CuAgAu₂ in No. 139; r2SCAN; volume: 16 Å³/atom
CsCaCuF₆ in No. 74; r²SCAN shifted to the HSE06 gap; refractive index at long wavelengths: 1.59; electronic permittivity: 2.52; refractive index at 589 nm: 1.63; birefringence at long wavelengths: 0.089; birefringence at 589 nm: 0.120; Abbe number: 18
Cu2FeTi3S8 in R-3m; r2SCAN; largest spin moment within a sphere: 3.54 μB
Pd₃Al₂ in No. 139; r2SCAN; energy of formation: -0.8 eV/atom
ScRhIrGa in Pmmm; r2SCAN; electrons per atom (filled shells, Ga 4s): 1.1; band centre from the Fermi level (filled shells, Ga 4s): -7.80 eV; electrons per atom (filled shells, Ga 4p): 2.3; band centre from the Fermi level (filled shells, Ga 4p): -3.88 eV
Y₂Te in No. 62; r²SCAN+rVV10; states at the Fermi level per eV per atom of its element (Y 4d): 0.89; states at the Fermi level per eV per atom of its element (Te 5s): 0.007; states at the Fermi level per eV per atom of its element (Te 5p): 0.068
PtZnSb in F-43m; r2SCAN; elastic constant (C11): 149 GPa; elastic constant (C12): 109 GPa; elastic constant (C44): 28.5 GPa
NaTlCeF6 in P-31c; r2SCAN; distance to the next conduction band: 0.00 eV; hole mass: 6.8 m_e; hole density of states mass: 6.3 m_e; effective density of valence states at 300 K: 4e+20 per cm³; distance to the next valence band: 0.00 eV
C₅H₅CoN₂S₂ in No. 14; r²SCAN+rVV10; mean Bader basin volume (Co): 11.4 Å³; mean Bader basin volume (C): 10.6 Å³; mean Bader basin volume (N): 16.9 Å³; mean Bader basin volume (H): 5.8 Å³; mean Bader basin volume (S): 23.0 Å³
Ra₄PbS₅ in No. 79; r²SCAN+rVV10; energy of formation: -2.0 eV/atom
Bi2GaS4Cl in C2/m; r²SCAN+rVV10 shifted to the HSE06 gap; computed onset above band gap: 0.34 eV; onset of direct absorption at 10 per μm: 3.06 eV; direct absorption at 589 nm: 0.00 per μm; efficiency of an ideal solar cell 0.5 μm thick by direct absorption: 12.0 %
scheelite-type potassium periodate; r2SCAN; electron density of states mass: 0.74 m_e; effective density of conduction states at 300 K: 1.6e+19 per cm³; distance to the next conduction band: 1.25 eV; hole mass: 14 m_e; hole density of states mass: 24 m_e; effective density of valence states at 300 K: 2.9e+21 per cm³
InSe₃ in No. 1; r²SCAN+rVV10; mean electron mass: 0.33 m_e
La₂NiRu in No. 11; r2SCAN; interband ε2 (3 eV): 17; interband ε2 (5 eV): 6.5
zinc chromite (ZnCr₂O₄) in No. 227; r²SCAN + spin-orbit coupling; orbital moments (spins along a, Cr): -0.024 μB; orbital moments (spins along b, Cr): -0.024 μB
M'-thulium tantalate; r2SCAN; mean electron mass: 2.10 m_e
ScMgRhAu in F-43m; r2SCAN; electrons per atom (filled shells, Sc 3d): 1.9; band centre from the Fermi level (filled shells, Sc 3d): -2.64 eV; electrons per atom (filled shells, Rh 4d): 8.7; band centre from the Fermi level (filled shells, Rh 4d): -2.23 eV; electrons per atom (filled shells, Au 5d): 9.6; band centre from the Fermi level (filled shells, Au 5d): -5.44 eV
orthorhombic barium metaniobate in No. 20; r2SCAN; elastic constant (C44): 42.2 GPa; elastic constant (C55): 59.5 GPa; elastic constant (C66): 58.7 GPa
bismuth pyrotitanate (Bi₂Ti₂O₇) in No. 46; r2SCAN; mean Bader basin volume (Bi): 18.2 Å³; mean Bader basin volume (Ti): 7.0 Å³; mean Bader basin volume (O): 13.3 Å³
LaScCu3 in Cmcm; r2SCAN; field gradient Vzz (La): 7.32 ×10²¹ V/m²; field gradient's asymmetry (La): 0.06; quadrupole coupling size (La): 36.5 MHz; highest NQR line (La): 7.81 MHz; field gradient Vzz (Sc): -1.31 ×10²¹ V/m²; field gradient's asymmetry (Sc): 0.18
Ag₂F₅ in No. 15; r2SCAN; plasma frequency: 1.89 eV; rms Fermi velocity: 2.62 ×10⁵ m/s; resistivity times mean free path: 37.3 ×10⁻¹⁶ Ω m²; lowest plasma frequency: 1.03 eV; highest plasma frequency: 2.65 eV; resistivity times mean free path along best axis: 19.9 ×10⁻¹⁶ Ω m²
Y₂CoIr₄P₃ in No. 115; r2SCAN; field gradient Vzz (Y): -2.83 ×10²¹ V/m²; field gradient's asymmetry (Y): 0.19; field gradient Vzz (Co): 5.83 ×10²¹ V/m²; field gradient's asymmetry (Co): 0.00; quadrupole coupling size (Co): 59.2 MHz; highest NQR line (Co): 12.7 MHz
Sc5Se8 in C2/m; r²SCAN+rVV10; reflectance (450 nm): 35 %; reflectance (550 nm): 27 %; reflectance (633 nm): 24 %; reflectance (650 nm): 23 %
Bi8S9 in R-3m; HSE06; computed band gap: 0.0 eV
CaY₂Al in No. 123; r2SCAN; colour CIELAB (L*): 79; colour CIELAB (a*): 2; colour CIELAB (b*): 5; colour CIELAB (C*): 6
C14H26Cl4Hg2N2O4P2S2 in P-1; r²SCAN+rVV10 shifted to the HSE06 gap; refractive index at 589 nm (at 14° from b): 1.71; refractive index at 589 nm (at 39° from a): 1.82; refractive index at 589 nm (at 51° from a): 1.92
AlW₃O₈ in No. 2; r²SCAN+U (remark: One compound that might be among its lowest competing phases, W8O21 (from the Materials Project, space group Pbam, with 116 atoms in its primitive cell), went uncalculated, so the energy above the hull may be too low); energy above hull: 55 meV/atom
α-Li₃V₂(PO₄)₃; r²SCAN+U; net moment: 0.2 μB/atom
PbGa2Se2S2 in Cccm; r²SCAN+rVV10 shifted to the HSE06 gap; onset of direct absorption at 1 per μm: 3.14 eV; computed onset above band gap: 0.26 eV; onset of direct absorption at 10 per μm: 3.38 eV; direct absorption at 589 nm: 0.00 per μm; efficiency of an ideal solar cell 0.5 μm thick by direct absorption: 2.9 %
K₂MoO₂(PO₄) in No. 42; r²SCAN+U; energy above hull: 39 meV/atom; density: 3.51 g/cm³
ordered SnSe₁.₅S₀.₅ in No. 166; HSE06; computed least direct gap: 1.14 eV; computed band gap with spin-orbit coupling: 1.02 eV; computed least direct gap with spin-orbit coupling: 1.02 eV
Ti₃WGa₂ in No. 123; r2SCAN; magnetisation: 0.069 T; spin polarisation at Fermi level: -7 %